{"formula": "Ga1 Ge2 In1 S5", "sg": "P3m1", "xc": "rev-vdW-DF2", "volume [Å3/atom]": 20.4}
{"formula": "ordered Sn0.5Ge0.5O2", "sg": "Cmmm", "case": "-2% biaxial strain parallel to (001)", "xc": "CHGNet 0.3.0 (machine-learned potential)", "wavenumber of the lowest-lying optical phonon at the Brillouin zone centre (negative if imaginary) [1/cm]": 50.51}
{"formula": "Ga1 In1 N1 Sb1", "sg": "R3m", "case": "-1% biaxial strain parallel to (0001)", "xc": "DFT-PBE", "density of states N(E) averaged over approximately EF ± 0.2 eV [states/eV per atom]": 0.224, "mean biaxial stress (tension positive) [GPa]": -1.274}
{"formula": "Ca3 O4 V1", "sg": "Pm-3m", "xc": "DFT-r2SCAN", "K0 [GPa]": 130}
{"formula": "ordered Mg0.25Zn0.75O", "sg": "Cm", "case": "+3% biaxial strain parallel to (001)", "xc": "DFT-PBEsol", "mh* (harmonic average over directions) [m₀]": 0.562}
{"formula": "As6 In7 P1", "sg": "R3", "case": "+3% biaxial strain in (11-20), no Poisson relaxation", "xc": "PET-OMat-S (machine-learned potential)", "elastic strain energy [meV atom⁻¹]": 18.31, "mean biaxial stress (tension positive) [GPa]": 3.093}
{"formula": "HfTi3O8", "sg": "P2/m", "case": "-1.2% biaxial strain in the (001) plane", "xc": "DFT-PBE", "lattice parameter a [Å]": 4.635, "lattice constant b [Å]": 3.012, "c-axis lattice parameter [Å]": 9.528, "D_calc [g/cm³]": 5.619, "mean distance to the closest neighbouring atom [Å]": 1.980, "smallest first-neighbour distance of titanium [Å]": 1.967}
{"formula": "Cd1 Hg2 Se3", "sg": "Cm", "xc": "DFT-PBEsol", "ΔEf [eV per atom]": -0.34}
{"formula": "Al1 K1 Mo2 O8", "sg": "P-3m1", "case": "+2.4% biaxial strain in (0001), no Poisson relaxation", "xc": "DFT-PBE", "elastic strain energy [meV atom⁻¹]": 9.124, "mean biaxial stress (tension positive) [GPa]": 3.801}
{"formula": "VNbO5", "sg": "Pm", "case": "+1.6% biaxial strain in the (001) plane, other dimensions held", "xc": "PET-OMat-S+D3(BJ) (machine-learned potential)", "elastic strain energy [meV atom⁻¹]": 5.309, "mean biaxial stress (tension positive) [GPa]": 3.934}
{"formula": "In2AlNAs2", "sg": "P3m1", "xc": "DFT-PBEsol", "density of states N(E) averaged over approximately EF ± 0.2 eV [states/eV per atom]": 0.107}
{"formula": "Hf1 Pt1 S4", "sg": "P2/m", "case": "uniaxial [001] strain of -1.5%", "xc": "PBE+D3(BJ)", "lattice parameter a [Å]": 5.660, "lattice constant b [Å]": 3.598, "c-axis lattice parameter [Å]": 5.774, "D_calc [g/cm³]": 7.095, "mean distance to the closest neighbouring atom [Å]": 2.440, "smallest first-neighbour distance of platinum [Å]": 2.416}
{"formula": "C3 Ge5", "sg": "P3m1", "xc": "PET-OMat-S (machine-learned potential)", "modulus of rigidity (Hill average) [GPa]": 53.96, "isotropic Young's modulus in the Voigt–Reuss–Hill (VRH) scheme [GPa]": 138.7, "elastic stiffness constant C11 [GPa]": 202.8, "elastic stiffness constant C12 [GPa]": 33.13, "elastic stiffness constant C13 [GPa]": 84.29, "elastic stiffness constant C33 [GPa]": 160.4}
{"formula": "L12 MnNi3", "sg": "Pm-3m", "xc": "DFT-PBE", "density of states N(E) averaged over approximately EF ± 0.2 eV [states/eV per atom]": 1.024, "DOS spin polarization near EF [%]": 5.79, "largest local magnetic moment (spin contribution) [μB]": 3.116, "expt.": "ordered moment 3.2 μB (for Mn, ordered alloy)"}
{"formula": "Ge4 N8 Si1 Sn1", "sg": "R3m", "case": "+0.5% biaxial strain parallel to (0001)", "xc": "revPBE", "electron band mass [m₀]": 0.19}
{"formula": "B2 N1 P1", "sg": "P-4m2", "case": "-2.4% biaxial strain parallel to (001)", "xc": "DFT-PBE", "electron band mass [m₀]": 0.26}
{"formula": "Pb6 S1 Se2 Te3", "sg": "C2/m", "case": "+2.4% biaxial strain parallel to (001)", "xc": "GFN1-xTB (tight binding)", "elastic strain energy [meV atom⁻¹]": 8.014, "mean biaxial stress (tension positive) [GPa]": 1.945}
{"formula": "BaNiF4", "sg": "Cmc21", "case": "-1.5% uniaxial strain along [100]", "xc": "PET-OMat-S (machine-learned potential)", "volume [Å3/atom]": 15.3, "expt.": "unstrained BaNiF4 (Cmc21): volume 14.59 Å³/atom (296 K, diffraction)"}
{"formula": "In1 Sn1 Te2", "sg": "P4/mmm", "case": "+0.5% biaxial strain parallel to (001)", "xc": "WC", "density of states N(E) averaged over approximately EF ± 0.2 eV [states/eV per atom]": 0.432, "average electron speed at the Fermi level [10⁵ m/s]": 5.867}
{"formula": "Co1 Mn1 Zn12", "sg": "Cmmm", "xc": "DFT-PBE", "net spin moment [Bohr magnetons per atom]": 0.00}
{"formula": "Pt1 W1", "sg": "P4/nmm", "xc": "PET-OMat-S (machine-learned potential)", "wavenumber of the lowest-lying optical phonon at the Brillouin zone centre (negative if imaginary) [1/cm]": 50.36}
{"formula": "S1 Se1 Sn1", "sg": "P63mc", "xc": "DFT (LDA)", "ΔEf [eV per atom]": -0.20}
{"formula": "PbSrSn2O6", "sg": "P4/mmm", "xc": "DFT (LDA)", "elastic stiffness constant C33 [GPa]": 329.6, "elastic stiffness constant C44 [GPa]": 85.24, "ν_VRH": 0.268, "longitudinal wave speed cL in a polycrystal [km s⁻¹]": 6.165, "polycrystalline shear wave velocity [km s⁻¹]": 3.473, "Debye temperature derived from elastic moduli [K]": 488.5}
{"formula": "RuFeBr6", "case": "sheet", "xc": "DFT-HSE06", "remark": "doubtful", "largest local magnetic moment (spin contribution) [μB]": 3.993}